First-principles data

Task: estimate the PBEsol0 result for tetragonal MnMg4Se4Te [I-4, tetragonal].
Answer: calculated VBM–CBM gap 3.6 eV

Q: What does B1WC give for cubic AlIrTiCa [F-43m, cubic]?
A: The min. optical phonon freq. at Γ (imag. as negative) is 157.1 cm-1.

Task: estimate the r²SCAN result for MnNi2 [Cm].
Answer: mean atomic volume 11 A^3/atom

Task: estimate the r²SCAN result for Ga8P7As [Fmm2].
Answer: directionally averaged hole effective mass (harmonic mean) 0.216 m_e

Q: What does LAK give for trigonal GaSiO3 [P-31m, trigonal] (+0.75% shear strain between [1-100] and [0001]) (remark: doubtful: the cell may not be fully relaxed)?
A: The calculated min. direct gap is 4.619 eV.

Task: estimate the LDA result for CdI2-type NiO2 (+0.8% uniaxial strain along [1-100]) (remark: doubtful: it relaxed to a cell whose proportions differ from the given one's by over 8%).
Answer: mean atomic volume 9 A^3/atom

Task: estimate the AM05+U result for SrNiO3 [Pm-3m] (remark: doubtful).
Answer: net magnetic moment μ 0.0 Bohr magnetons per atom

Task: estimate the PBEsol result for MgCdB4 [Pmma].
Answer: density of states within about 0.4 eV of the Fermi energy 0.226 states/eV per atom and energy per atom referenced to the Pmmm atomic arrangement 6.433 meV/atom

Task: estimate the PET-OMat-S (machine-learned potential) result for CsKCdPb [Ama2].
Answer: Hill shear modulus 4.91 GPa, VRH Young's modulus 12.53 GPa, Poisson's ratio (Voigt–Reuss–Hill average) 0.277, polycrystalline longitudinal sound velocity 1.885 km s⁻¹, shear sound speed (polycrystalline) 1.047 km s⁻¹ and Debye temperature from elastic wave velocities 97.18 K

Q: What does PBEsol give for rhombohedral Ti2MgC [R3m, rhombohedral]?
A: The elastic stiffness coefficient c13 is 33.17 GPa, the elastic stiffness coefficient c33 is 180.8 GPa, the elastic stiffness coefficient c44 is 9.96 GPa and the Poisson's ratio (Voigt–Reuss–Hill average) is 0.345.

Q: What does PBEsol give for rhombohedral CdK2Rb2P2 [R-3m, rhombohedral]?
A: The bulk modulus K is 16 GPa.

Q: What does r²SCAN give for monoclinic AgKGe2H6 [Pm, monoclinic]?
A: The directionally averaged hole effective mass (harmonic mean) is 0.721 m_e, the Hill shear modulus is 3.98 GPa, the VRH Young's modulus is 10.41 GPa, the Poisson's ratio (Voigt–Reuss–Hill average) is 0.310 and the polycrystalline longitudinal sound velocity is 2.265 km s⁻¹.

Task: estimate the r²SCAN result for rhombohedral AlIn2TiO6 [R3, rhombohedral] (+1% biaxial strain in the (0001) plane).
Answer: strain component in the direction normal to (0001) -1.043 %

Task: estimate the r²SCAN result for Pb3SnS4 [C2/c].
Answer: mean atomic volume 26 A^3/atom

Task: estimate the HSE06 result for monoclinic TaEuO4 [C2/c, monoclinic].
Answer: net magnetic moment μ 1.0 Bohr magnetons per atom

Q: What does r²SCAN give for cubic PbCu7 [Fm-3m, cubic]?
A: The mean atomic volume is 13 A^3/atom.

Task: estimate the PBEsol result for monoclinic Sb2AsTe [P2/m, monoclinic] (P2/m order with 67% unlike pairs).
Answer: mean atomic volume 27 A^3/atom

Task: estimate the mBEEF result for NbTa4PtAl2 [Pm] (on the lattice of NbMo4PtAl2).
Answer: density of states within about 0.2 eV of the Fermi energy 0.471 states/eV per atom

Task: estimate the HISS result for hexagonal In3PtPd2Ti3 [P-62m, hexagonal] (+1.2% uniaxial strain along [0001]) (remark: doubtful).
Answer: mean atomic volume 18 A^3/atom

Q: What does BEEF-vdW give for tetragonal CoSi4O10 [P4/ncc, tetragonal]?
A: The calculated VBM–CBM gap is 0.7 eV.

Task: estimate the MACE-MPA-0 (machine-learned potential) result for Co3NiAl2 [Cm] (+1.6% biaxial strain in the (100) plane, other dimensions held).
Answer: strain energy 5.805 meV/atom and mean in-plane stress (negative in compression) 4.779 GPa

Q: What does PBEsol give for tetragonal FeWTa2 [P4/mmm, tetragonal] (no spin)?
A: The unit-cell parameter a is 3.135 Å, the unit-cell parameter c is 6.204 Å, the calculated density is 16.39 g/cm^3 and the average nearest-neighbor distance is 2.690 Å.

Q: What does r²SCAN give for rhombohedral Ag3AsSe3 [R3c, rhombohedral] (-1.5% biaxial strain in the (0001) plane)?
A: The mean atomic volume is 24 A^3/atom.
As measured, unstrained Ag3AsSe3 (R3c) has a volume of 23.06 Å³/atom (diffraction).

Q: What does r²SCAN+D3(BJ) give for NbW3S4Se4 [P-6m2]?
A: The ΔE_f is -0.9 eV/atom.

Q: What does PET-OMat-S (machine-learned potential) give for monoclinic NiHfGe [P21/m, monoclinic]?
A: The Hill shear modulus is 72.19 GPa, the VRH Young's modulus is 187.7 GPa, the energy difference ΔE with respect to the Pnma phase is 6.36 meV/atom, the Poisson's ratio (Voigt–Reuss–Hill average) is 0.300, the polycrystalline longitudinal sound velocity is 4.759 km s⁻¹ and the shear sound speed (polycrystalline) is 2.545 km s⁻¹.

Q: What does MACE-MPA-0 (machine-learned potential) give for monoclinic NiFeZr4Sb2 [Pm, monoclinic]?
A: The Hill shear modulus is 45.40 GPa, the VRH Young's modulus is 119.9 GPa, the Poisson's ratio (Voigt–Reuss–Hill average) is 0.321, the polycrystalline longitudinal sound velocity is 4.750 km s⁻¹, the shear sound speed (polycrystalline) is 2.442 km s⁻¹ and the Debye temperature from elastic wave velocities is 301.4 K.

Q: What does PBEsol+DMFT give for tetragonal FeCuBa2O3S [P4/nmm, tetragonal] (-2.4% biaxial strain in the (100) plane)?
A: The largest lasting magnetic moment of any d shell in the paramagnetic regime is 4.668 μB and the max. d-shell μ_inst is 4.699 μB.

Task: estimate the PET-MAD-S 1.6 (machine-learned potential) result for Mg2AgAlS4 [Aem2].
Answer: ΔE_f -1.3 eV/atom

Task: estimate the MACE-MPA-0 (machine-learned potential) result for orthorhombic HgAg2GeO4 [Aem2, orthorhombic].
Answer: mean atomic volume 16 A^3/atom

Q: What does LAK give for rhombohedral MoZrCN [R3m, rhombohedral] (remark: doubtful: it includes the strain energy of another functional's geometry)?
A: The ΔE_f is -0.8 eV/atom.

Q: What does MS2 give for orthorhombic Al4Ga2P3Sb3 [Pmm2, orthorhombic] (remark: doubtful: it includes the strain energy of another functional's geometry)?
A: The energy relative to the P-4m2 ordering with 22% unlike pairs is -0.262 meV/atom.

Q: What does PBEsol give for orthorhombic Al3CoTi2 [Cmmm, orthorhombic]?
A: The mean atomic volume is 14 A^3/atom.